DFT results

| formula | symmetry | case | functional | volume [Å³ per atom] | expt. |
|---|---|---|---|---|---|
| ZnMnSnO4 | P4_122, tetragonal | - | r²SCAN+U | 12.0 | - |
| Li5AlSi2O8 | C2, monoclinic | - | DFT-r2SCAN | 10.1 | - |
| Ba8Sr23CdO32 | P4/mmm, tetragonal | spin-unpolarized | PBE0 | 18.1 | - |
| Cs4Sc4NbP7S28 | P1 | - | HSEsol | 26.4 | - |
| Ag16Cd8RhSi7O32 | P1 | - | r²SCANh | 13.2 | - |
| RbSnTe2 | I4/mcm, tetragonal | - | DFT-r2SCAN | 37.6 | - |
| Ti4As3 | I-43d | - | DFT-PBEsol | 15.6 | - |
| Sn5Se7 | P2_1/m, monoclinic | - | DFT-r2SCAN | 32.6 | - |
| TaTe5 | Cmcm, orthorhombic | - | DFT-r2SCAN | 33.6 | - |
| 6H-perovskite Ba3InIr2O9 | - | - | DFT-r2SCAN | 14.1 | - |
| PbNi2V2O8 | I4_1cd, tetragonal | - | r²SCAN+U | 12.1 | - |
| Fe3HfO8 | Immm | - | DFT-r2SCAN | 10.6 | - |
| Sr3Ga2O6 | P21/c | - | DFT-r2SCAN | 16.1 | - |
| Na2NiCrF7 | Imma, orthorhombic | - | r²SCAN+U | 12.3 | volume 12.37 Å³/atom (diffraction) |
| ilmenite-type CoMnO3 | - | - | DFT-r2SCAN | 9.5 | - |
| CuSb | P6_3/mmc, hexagonal | - | DFT-r2SCAN | 19.3 | - |
| NbPd9Cd2 | P4/mmm, tetragonal | - | DFT-r2SCAN | 15.7 | - |
| Mg8CrPd40Sb7 | I4/mmm, tetragonal | spin-unpolarized | DFT-r2SCAN | 16.7 | - |
| CaAg2Bi2 | P4/nmm | - | DFT-r2SCAN | 27.6 | - |
| HgS2 | Pbca, orthorhombic | - | DFT-HSE06 | 25.8 | - |
| Nb36N37 | P-6m2, hexagonal | spin-unpolarized | DFT-r2SCAN | 10.9 | - |
| tetragonal spinel LiZnNbO4 | P4322 | - | DFT-r2SCAN | 11.0 | volume 11.07 Å³/atom (293 K, diffraction) |
| Zn2SnSiP4 | I-4 | - | r²SCAN+rVV10 | 20.5 | - |
| BaPd5As2 | I4/mmm, tetragonal | - | DFT-r2SCAN | 18.7 | - |